[GGA-PBEsol] NbLaO4 (I41/a), (001) surface, film 11.7 angstroms in thickness: calculated E_g (direct) = 3.775 eV; vs experiment: NbLaO4 (C2/c): optical gap 4.35 eV (from a fit that allows for excitons, at an unstated temperature, by diffuse reflectance, on a powder)
[GGA-PBEsol] BP (R-3m), (11-20) surface, film 9.7 angstroms in thickness (remark: doubtful: it includes the strain energy of another functional's geometry): specific surface energy = 2.14 J/m²
[PBE+D3] ZB InP: calculated E_g (direct) = 0.866 eV; vs experiment: band gap 1.35 eV (300 K)
[PBEsol0] diamond cubic Si (Fd-3m): calculated maximum gap around the Fermi energy = 1.955 eV, calculated gap between the highest occupied and lowest unoccupied levels = 1.955 eV; vs experiment: band gap 1.11 eV (cubic)
[r2SCAN meta-GGA] Zr2HfN3 (I4/mmm), substitutional O on the N site (next to 1 Hf and 5 Zr), 1/15 substitution: a-axis lattice constant = 3.226 angstrom, lattice parameter c = 13.71 angstrom, average of the 6 shortest interatomic distances from the doping site = 2.342 angstrom, per-atom volume change ΔV/V_0 = 0.029 %
[GGA-PBEsol] In5Sn (C2/m), (010) surface, 5.1 Å film: specific surface energy = 0.50 J/m²
[r2SCAN meta-GGA] VNb2Ta3N6 (P3), neutral N vacancy (next to 1 Nb, 3 Ta and 1 V), supercell of 36 atoms: DOS within ~0.4 eV of E_F = 0.181 states/eV per atom, spin polarization near E_F = 12.98 %, total magnetization of the cell = 1.228 μ_B, largest on-site spin moment = 0.882 μ_B
[GGA-PBEsol] ordered In0.5Al0.5N (Pmn21), (100) surface, film 4.9 angstroms in thickness: electron affinity (EA) = 4.47 eV
[PET-OMat-S (machine-learned potential)] ordered CuS0.5Se0.5 (P3m1), neutral S vacancy (site 1 of 3), 36-atom cell, μ_i = μ_i(pure element): formation energy E_f = 0.83 eV
[PET-MAD-S 1.6 (machine-learned potential)] zinc-blende GaP (F-43m): highest Gamma-point phonon wavenumber of the calculated cell = 357.2 cm^-1
[GGA-PBEsol] Ni2CoSi6 (P-3m1), neutral Ni antisite on the Si site (next to 1 Co and 3 Ni), supercell of 36 atoms: average outward movement of the atoms coordinating the defect site = 0.119 angstrom, greatest distance moved by any host atom = 0.157 angstrom
[GGA-PBEsol] alpha-RbC2N3: atomic volume = 17.6 Å3/atom; vs experiment: volume 18.06 Å³/atom (diffraction)
[optB86b-vdW] Al3Cu2Ni (P-3m1), (10-10) surface, film 7.1 angstroms in thickness: workfunction = 4.44 eV
[r2SCAN meta-GGA] ordered GeS0.25Te0.75 (Cm), substitutional Cl on the S site, 1/4 substitution: calculated maximum gap around the Fermi energy = 0.349 eV, calculated gap between the highest occupied and lowest unoccupied levels = 0.000 eV
[r2SCAN+rVV10] PtNiAl2 (P21), (100) surface, 14.2 Å film: workfunction = 4.55 eV
[DFT-LDA] pseudobrookite-type Ti2MgO5, (001) surface, film 10.1 angstroms in thickness (remark: doubtful: it includes the strain energy of another functional's geometry): specific surface energy = 1.62 J/m²
[GGA-PBEsol] ordered Ge1.5Si1.5C (P3m1), neutral Si antisite on the C site (next to 3 Ge and 1 Si), supercell of 32 atoms: DOS within ~0.4 eV of E_F = 0.144 states/eV per atom
[GGA-PBE] Nb2NiS5 (Cmcm) (remark: doubtful: it includes the strain energy of another functional's geometry): ΔH_f = -0.96 eV/atom
[GGA-PBE] ordered Al1.5Ga0.5O3 (R3), substitutional Hg on the Ga site, 1/4 substitution: substitution energy = 6.52 eV
[DFT-LDA] Si8C7Ge (Pm), substitutional B on the C site (site 7 of 7), with 7.14% boron: DOS within ~0.4 eV of E_F = 0.040 states/eV per atom
[GGA-PBE] ordered W0.5Mo0.5GeSi (C2/m), (110) surface, film 6.1 angstroms in thickness: workfunction = 4.86 eV
[r2SCAN meta-GGA] chalcopyrite AlCuS2, neutral native Cu interstitial, 32-atom cell, μ_i = μ_i(pure element) (remark: doubtful: it includes the strain energy of another functional's geometry): formation energy E_f = 3.39 eV
[GGA-PBEsol] trigonal Y2O2S, (11-20) surface, film 3.8 angstroms in thickness: electron affinity (EA) = 2.31 eV
[DFT-LDA] Ni2P (P31m): DOS within ~0.4 eV of E_F = 0.563 states/eV per atom
[HSE06@PBE] Al2InGaTeSe3 (Cm), sheet, 2 layers (remark: doubtful): electron affinity (EA) = 3.91 eV
[GGA-PBE] Ba4HF3Cl4 (I-42m): alloy formation enthalpy from the P4/nmm parent compounds BaFCl and BaHCl = 0.261 meV atom⁻¹
[WC] ordered Mg0.25Cd0.25Zn0.5Se0.25Te0.75 (Pm): direction-averaged hole mass m_h (harmonic mean) = 0.479 m0, alloy formation enthalpy from the Pmm2 parent compounds Cd2Zn2SeTe3 and Mg2Zn2SeTe3 = 0.058 meV atom⁻¹
[r2SCAN meta-GGA] Ge2BiSbTe5 (Cm), (010) surface, 12.1 Å film: average nearest-neighbor distance ⟨d_NN⟩ = 2.793 angstrom, film thickness t from the outermost nuclear positions = 9.757 angstrom, minimum interatomic distance = 2.720 angstrom
[PBE+D3(BJ)] Ag2Li4BiSb (P4/nmm), neutral Ag vacancy (next to 8 Li and 4 Sb), 32-atom cell, from the pure elements (remark: doubtful: it includes the strain energy of another functional's geometry): formation energy E_f = 0.47 eV
[EAM (force field)] Pt (Fm-3m), (001) surface, 11.7 Å film: specific surface energy = 1.65 J/m²; vs experiment: Pt (Fm-3m): mean surface energy 2.28 J/m² (polycrystal)
[GGA-PBE] NbPS (Immm): a-axis lattice constant = 3.457 angstrom, lattice parameter b = 4.724 angstrom, lattice parameter c = 11.99 angstrom; vs experiment: a = 3.438, b = 4.725, c = 11.88 Å (diffraction, on the paper's own axes)
[DFT-LDA] HfSnO3 (R-3), ultrathin sheet, 2-layer slab: average electron effective mass = 0.92 m0